Computed values

PBEsol+DMFT gives BrI5Ti2 [Amm2, no. 38] (under biaxial strain of +3% in the (001) plane) a largest long-lived d-shell local moment in the paramagnetic state of 0.755 μ_B, a largest instantaneous d-electron local moment of 1.552 μ_B and a ratio of the quasiparticle effective mass to the band mass of 1.957.
rev-vdW-DF2 gives FInTe [P-1, no. 2] a formation energy of -1.3 eV per atom.
PET-MAD-S 1.6 (machine-learned potential) predicts that Al3Ta5 [I4/mcm, no. 140] has a bulk modulus of 170 GPa.
r2SCAN gives Ge4HfPd6 [P-6m2, no. 187] a ρ_calc of 10.53 g/cm^3, a mean nearest-neighbour distance of 2.535 Å, an a of 7.546 Å, a c-axis length of 3.544 Å and an average distance from the Pd site to its first coordination shell of 2.711 Å.
PBEsol gives GeLaNO2 [Pmma, no. 51] a mean atomic volume of 11 A^3/atom.
revM06 gives rock-salt NY (under biaxial strain of -1.6% in the (110) plane) a computed min. direct gap of 3.128 eV, a ΔE vs. the undeformed cell of 9.938 meV/atom and an average in-plane stress (tensile positive) of -6.675 GPa. As measured, unstrained NY (Fm-3m) has a smallest direct gap of 1.45 eV (powder, optical absorption edge).
AM05 predicts that HfLa2Pt4Sc2Zr [C222, no. 21] (+2.25% shear deformation between [100] and [001]) has a density of states within about 0.2 eV of the Fermi energy of 0.851 states/eV per atom.
TPSS gives Ge2IrLaMg [I-4m2, no. 119] (uniaxial strain ε = +3.6% along [001]) a density of states within about 0.2 eV of the Fermi energy of 0.474 states/eV per atom, a ΔE vs. the undeformed cell of 10.08 meV/atom and a uniaxial stress (tension positive) of 4.516 GPa.
PBEsol+DMFT predicts that Mn3Si [Fm-3m, no. 225] (uniaxial strain ε = +0.5% along [111]) has a largest long-lived d-shell local moment in the paramagnetic state of 2.243 μ_B and a largest instantaneous d-electron local moment of 2.711 μ_B.
LDA gives C20H12I2N4O4 [Cc, no. 9] a hole effective mass (harmonic mean over directions) of 1.382 m₀.
TPSS gives IrPt12Rh2 [I4/m, no. 87] (at p = 20 GPa) a computed Eg of 0.0 eV.
LDA gives MgCeRu2P2 [P-3m1] a mean atomic volume of 16 A^3/atom.
PBEsol predicts that CuNi [Pm-3m, no. 221] has a formation energy of 0.1 eV per atom.
TPSS predicts that Mo5NbW4 [P4/mmm, no. 123] (remark: doubtful) has a density of states within about 0.2 eV of the Fermi energy of 0.604 states/eV per atom.
r2SCAN gives Ca8Co [Fm-3m, no. 225] (uniaxial strain ε = -0.75% along [110]) a ρ_calc of 1.831 g/cm^3, a mean nearest-neighbour distance of 2.971 Å, a shortest Ca–neighbor distance in the first coordination shell of 2.700 Å, a longest Ca–X distance (X = first-shell neighbor) of 3.942 Å and an average transverse strain of 0.166 %.
GFN1-xTB (tight binding) gives S4TiW [P-6m2, no. 187] (remark: doubtful: it relaxed to a cell whose proportions differ from the given one's by over 8%) a density of states within about 0.2 eV of the Fermi energy of 0.691 states/eV per atom, a GH of 23.33 GPa, an E_VRH of 61.95 GPa, a C11 of 167.1 GPa, a C12 of 47.27 GPa and a C13 of 17.18 GPa.
PBEsol gives delafossite ScCuO2 [R-3m] (+4.5% biaxial strain in the (0001) plane) (remark: doubtful) a hole effective mass (harmonic mean over directions) of 0.972 m₀.
HSE06 gives Be2CuScTe4 [Fmm2, no. 42] a c-axis length of 12.52 Å, a ρ_calc of 5.017 g/cm^3 and a mean nearest-neighbour distance of 2.529 Å.
MACE-MPA-0 (machine-learned potential) gives Cd2InO6Sb [R3, no. 146] a bulk modulus of 141 GPa.
PBEsol gives AlFeU [P-62m, no. 189] a formation energy of -0.2 eV per atom. Measurements on AlFeU (P-62m) find a formation enthalpy of -74.1 kJ/mol (high-temperature calorimetry).
TM gives AgCdInSe3 [Cm, no. 8] (ordering with Cm symmetry, 57% of pairs unlike) (remark: doubtful: it includes the strain energy of another functional's geometry) a relative energy vs. the Cm ordering with 71% heteroatomic pairs of 4.379 meV/atom.
vdW-DF-cx predicts that Fe2Pd7Pt3 [C2/m, no. 12] (+5.4% shear deformation between [010] and [100]) has a total magnetic moment per atom of 0.7 μ_B/atom.
MS2 gives MgLaYO4 [Aem2] a computed min. direct gap of 4.118 eV.
PBEsol gives MgO [R3m] a CBM effective mass of 0.33 m₀.
BEEF-vdW predicts that C14H10Br4FeS9 [P-1] has a total magnetic moment per atom of 0.1 μ_B/atom.
r2SCAN gives Pd2Te [P63/mmc, no. 194] a density of states within about 0.2 eV of the Fermi energy of 0.592 states/eV per atom.
PBEsol predicts that Au5Cr [Cmmm, no. 65] (uniaxial strain ε = -2.4% along [010]) has a total magnetic moment per atom of 0.7 μ_B/atom.
LDA gives D022-ordered CrNi3 a density of states within about 0.4 eV of the Fermi energy of 1.158 states/eV per atom, a maximum local spin moment of 0.760 μ_B, a magnetocrystalline anisotropy energy (positive for an easy axis) of -0.019 meV/atom, a MAE per unit volume (positive for easy-axis anisotropy) of -0.292 MJ/m³ and an orbital magnetic moment of the most magnetic element of 0.006 μ_B.
vdW-DF2 predicts that Yb4As2O [I4/mmm] (remark: 4f levels left out) has a computed min. direct gap of 1.298 eV.
r2SCAN gives CsO2Cl [Cmcm] (-3% biaxial strain in the (100) plane) a CBM effective mass of 0.77 m₀.
EV93 gives Cr2CuRh [P4/mmm, no. 123] a density of states within about 0.4 eV of the Fermi energy of 1.082 states/eV per atom and a maximum local spin moment of 1.851 μ_B.
SevenNet-l3i5 (machine-learned potential) gives OTa6 [C2/m, no. 12] a bulk modulus of 160 GPa.